DFT (LDA) predicts that the (0 0 1) surface plane of titanium dioxide(B) [C2/m, monoclinic] (12.4 Å thick layer) has a surface energy γ of 0.74 J/m². Experimentally, TiO2 (rutile, P42/mnm) has a mean surface energy of 2.2 J/m² (calorimetry).
DFT (r2SCAN) gives the (11-20) surface plane of magnesium silicon nitride [P3m1, trigonal] (6.2 Å thick layer) a calculated band gap of 2.31 eV. Experiment gives bulk MgSiN2 (wurtzite-type superstructure, orthorhombic, Pna21) a band gap of 5.6 eV (powder, X-ray absorption and emission spectroscopy).
hybrid DFT (HSE06) gives ordered Mg0.5Hg0.5Se0.5Te0.5 [R3m, rhombohedral] a calculated minimum vertical band gap of 0.488 eV.
DFT-PBE predicts that the (0 1 0) surface plane of ordered In0.8Al0.2P0.8Sb0.2 [Cm, monoclinic] (4.2 Å thick layer) has an EA of 3.63 eV.
PBE+D3(BJ) gives a free-standing 2D crystal of HfSSe [Cm, monoclinic] (N = 2 layers) a calculated minimum vertical band gap of 0.790 eV.
DFT (r2SCAN) predicts that the (0 1 0) surface plane of disilicon carbide [C2221, orthorhombic] (7.3 Å thick layer) (remark: doubtful: the cells may differ in a second way, such as a distortion that only some of them made, so their differences needn't come from the stated change) has a vacuum work function of 4.60 eV.
hybrid DFT (HSE06) predicts that the (1 1 0) surface plane of chalcopyrite copper aluminum ditelluride (4.2 Å thick layer) has an E_vac − E_VBM of 5.98 eV.
DFT-PBEsol predicts that a (10-10) film of TiReSi (about 8 Å thick (on the ordered crystal's own axes), with Mo for the outermost Re) has an average nearest-neighbor distance of 2.479 Å, a geometric thickness (center to center of the outermost atoms) of 6.153 Å and a distance from a substituted site to the nearest host atom in the film of 2.439 Å.
DFT (LDA) predicts that Ni8Al4BiSb3 [Cm, monoclinic] has a formation enthalpy of -0.33 eV/atom.
DFT-PBEsol predicts that Co2As [Pnma] (remark: doubtful) has a formation enthalpy of -0.21 eV/atom. Experimentally, Co2As (phase not stated) has a formation enthalpy of -13.5 kcal/mol (298 K).
DFT (LDA) gives orthorhombic lanthanum chromite (remark: not the ground state) a cell parameter a of 5.407 Å, a lattice constant b of 7.657 Å and a c-axis lattice parameter of 5.439 Å. In the lab, LaCrO3 (Pnma) shows a = 5.479, b = 7.759, c = 5.516 Å (orthorhombic GdFeO3-type perovskite, 300 K, Pnma setting, powder XRD, on the paper's own axes).
PBE+D3(BJ) predicts that the neutral S vacancy (site 1 of 3) in ordered SnS1.5Te0.5 [P3m1, trigonal] (24-atom cell, μi = μi(pure element)) has a defect formation enthalpy ΔHf of 1.81 eV.